IrBi4 (R-3m): calculated and measured properties

Volume: calculated: r2SCAN+rVV10 31.79 Å³/atom | lab: 31.76 Å³/atom (293 K, diffraction)